Calculated properties

lithium scandium oxide (LiScO2) (P41212, no. 92) by MACE-MPA-0+D3(BJ) (machine-learned potential) => bulk modulus B_0 71 GPa
gallium aluminum nitride (GaAl2N3) (Immm, no. 71), +2% biaxial strain parallel to (001), zero out-of-plane strain by GGA-PBE => average nearest-neighbor distance 2.068 Å, shortest bond length from Ga to its first coordination sphere 2.111 Å, maximum first-shell Ga–neighbour separation r_max 2.131 Å
Ge2HfN4 (R3m, no. 160) by HSE => calculated VBM–CBM gap 2.19 eV
aluminum gallium phosphide (Al2GaP3) (Cc, no. 9), under biaxial strain of +3% in the (001) plane by rev-vdW-DF2 => calculated direct gap E_g,dir 1.593 eV
C, two-dimensional (2D) nanosheet, ΔL/L_0 = +4.8% along the in-plane direction orthogonal to a shortest lattice vector, other dimensions clamped by GGA-PBE (remark: without LO-TO splitting) => highest Γ-point phonon frequency 1480 cm⁻¹
lithium aluminum titanium oxide (LiAlTi2O6) (Pmm2, no. 25) by GGA-PBE (remark: doubtful: the cells may differ in a second way, such as a distortion that only some of them made, so their differences needn't come from the stated change) => m_h* (harmonic average over directions) 3.660 m0
Sb2Ga2PAs3 (R3m) by GGA-PBE => cell volume per atom 28.9 A^3/atom
ZrOS (F-43m, no. 216) by r²SCAN => cell volume per atom 15.9 A^3/atom; vs experimental value: ZrOS (P213): volume = 15.40 Å³/atom (diffraction)
yttrium indium nitride (Y3InN4) (I4/mmm, no. 139) by GGA-PBEsol => D_calc 6.508 g/cc, average nearest-neighbor distance 2.387 Å, lattice parameter along the a axis 4.821 Å, c-axis length 9.607 Å, Y-site bond length averaged over the 6 nearest neighbours 2.403 Å
WCrGe2Si2 (Amm2, no. 38), under biaxial strain of +1% in the (001) plane by GGA-PBE (remark: doubtful) => DOS within ~0.2 eV of E_F 0.172 states/eV per atom
La2YTiO6 (P4/mmm), at 8 GPa by CHGNet 0.3.0 (machine-learned potential) => cell volume per atom 13.8 A^3/atom
α-quartz GeO2 by HSEsol => calculated VBM–CBM gap 5.22 eV; vs experimental value: band gap = 6.6 eV (hexagonal, quartz type)
BiSbSeTe2, two-dimensional (2D) nanosheet, ε = +3% along the shortest lattice translation, zero transverse strain by GGA-PBE => ionization potential (IP) 5.21 eV
zirconium titanium oxide (ZrTiO4) (P4/nbm, no. 125) by r²SCAN => electron band mass 3.24 m0
rock-salt CdSe, [111] axis strained uniaxially by +1.2% by GGA-PBE => Fermi-surface average of v_F 4.088 10⁵ m/s, strain energy per atom 0.570 meV per atom, uniaxial stress (+ tensile, − compressive) 0.775 GPa
Fe-Pt-Ni compound Fe3Pt4Ni5 (Pmmm, no. 47) by EAM (force field) => lowest optical-branch frequency at the BZ center (negative for an imaginary mode) 67.23 cm⁻¹